Simulation summary

When Y$_{2}$Pt$_{4}$InGa in P$\bar{3}$m1, trigonal is calculated with HSE06 hybrid DFT, the bulk modulus is 134 GPa.
We ran r2SCAN meta-GGA on Ga$_{3}$Al$_{2}$P$_{4}$Sb in Cm, monoclinic (remark: doubtful) and found that its harmonic average of the effective mass of holes over crystal directions is 0.298 m_0.
When the Cd$_{2}$Hg$_{2}$ZnTe$_{5}$ (100) surface in I$\bar{4}$m2, tetragonal (4.5 Å film) is calculated with r2SCAN meta-GGA, the ionisation energy is 5.31 eV.
When substitutional Y on the Lu site (site 1 of 2) in LuBi$_{3}$O$_{6}$ in R$\bar{3}$, rhombohedral (1 in 4) is calculated with HSE06 hybrid DFT, the calculated max. energy gap near E$_{F}$ is 3.627 eV and the calculated energy gap between occupied and unoccupied states is 3.627 eV.
When MoPtNi$_{2}$ in I$\bar{4}$m2, tetragonal is calculated with DFT (PBEsol), the cell volume per atom is 12.7 A^3/atom.
When the Y$_{2}$Zn$_{6}$Ge$_{3}$ (10$\bar{1}$0) surface in P$\bar{6}$2m, hexagonal (6.5 Å film) is calculated with r2SCAN+rVV10, the density of states within about 0.2 eV of the Fermi energy is 0.407 states/eV per atom.
We ran PBEsol+SOC on TiWN$_{2}$ in P3m1, trigonal and found that its density of states within about 0.4 eV of the Fermi energy is 0.590 states/eV per atom.
Experiment gives C4N2H12Br (P21/c) a volume of 9.16 Å³/atom (100 K, diffraction). When C$_{4}$N$_{2}$H$_{12}$Br in P2$_{1}$/c, monoclinic is calculated with MACE-MPA-0 (machine-learned potential), the cell volume per atom is 10.5 A^3/atom.
When FeCo$_{4}$Ni$_{2}$ in R3m, rhombohedral is calculated with DFT (PBEsol), the density of states within about 0.2 eV of the Fermi energy is 1.113 states/eV per atom, the DOS spin polarization near E$_{F}$ is -60.01 % and the largest on-site spin moment is 2.287 μ_B.
We ran SCAN+rVV10 on Sb substituting for Sn in Cs2SnHgBr6 in Fm-3m (1 in 4) (remark: doubtful: it includes the strain energy of another functional's geometry) and found that its substitution energy is 0.42 eV.
When Ba$_{5}$TaNb$_{3}$O$_{15}$ in P3m1, trigonal is calculated with MACE-MPA-0 (machine-learned potential), the formation energy per atom is -3.05 eV/atom.
We ran LAK on a neutral Sn monovacancy in HfRhSn in P$\bar{6}$2c, hexagonal (36-atom cell) and found that its density of states within about 0.4 eV of the Fermi energy is 0.399 states/eV per atom.
When substitutional Sb on the Bi site in NiBiTe in P3m1, trigonal (1 in 9) is calculated with r2SCAN meta-GGA, the density of states within about 0.4 eV of the Fermi energy is 0.418 states/eV per atom.
When a neutral La antisite on the Au site in LaYAuZn in F$\bar{4}$3m, cubic (32-atom cell) is calculated with r2SCAN+SOC, the density of states within about 0.4 eV of the Fermi energy is 0.816 states/eV per atom.
We ran PET-MAD-S 1.6 (machine-learned potential) on the Y$_{3}$AlSe$_{2}$ (001) surface in Immm, orthorhombic (19.0 Å film) and found that its γ$_{surf}$ is 1.02 J/m^2.
When the (110) surface of CsIO3 in Pmn21 (15.0 Å film) is calculated with DFT-LDA (remark: doubtful: it includes the strain energy of another functional's geometry), the γ$_{surf}$ is 0.34 J/m^2.